Crystal; Symmetry; System; Method; Remark; Result; experiment
YGaS3; Ama2; zirconium replacing yttrium, in the growth that favours it most; r2SCAN+rVV10 with HSE06 band edges; further charges may be stable; midgap formation energy 0.09 eV; -
C18H15CrNO3; P-1; fluorine replacing oxygen, site 2i at 0.41 0.1 0.03, in equilibrium with the phases into which the crystal would decompose; r2SCAN+rVV10 with HSE06 band edges; -; "defect formation energy ΔH_D,q (q = +1, E_F = E_V) 2.32 eV; defect formation energy ΔH_D,q (q = 0, E_F = E_V) 3.77 eV; defect formation energy ΔH_D,q (q = -1, E_F = E_V) 7.27 eV"; -
Ca2Bi2O5; P-1; (010) surface plane, outermost layer CaBi, subsurface BiO, from the bulk band edges; r²SCAN; -; conduction band minimum below the vacuum level 1.86 eV; -
Pb0.938Ni0.062S; Fm-3m; random alloy; r2SCAN+rVV10; -; average magnitude of the local Ni spin moment (atomic spheres) 1.43 Bohr magnetons; -
BiSnSbO6; P312; Ni on Sn's site, in the growth that favours it most; r2SCAN with HSE06 band edges; further charges may be stable; "defect formation energy ΔH_D,q (q = 0, E_F = E_V) 1.03 eV; defect formation energy ΔH_D,q (q = -1, E_F = E_V) 2.25 eV; defect formation energy ΔH_D,q (q = -2, E_F = E_V) 3.63 eV; defect formation energy ΔH_D,q (q = -4, E_F = E_V) 10.60 eV"; -
double perovskite Sr2ZnMoO6; I4/m; -; r²SCAN; -; calculated energy gap 2.51 eV; band gap 2.7 eV (powder, diffuse reflectance)
La3GaO6; Cmc21; Zr on La's site, site 4a at 0 0.11 0, in the growth that favours it most; r2SCAN with HSE06 band edges; -; midgap formation energy 0.64 eV; -
C2H7N4NaO2; Pnma; (110) surface plane, outermost layer H (out of H4N4), subsurface H (out of NaCHO2), C (out of CHN2), half a plane of H, HN2 (out of CHN2), NaCO2 (out of NaCHO2), H, H3N4 (out of H4N4) and H, from the bulk band edges; r2SCAN+rVV10; -; conduction band minimum below the vacuum level 1.43 eV; -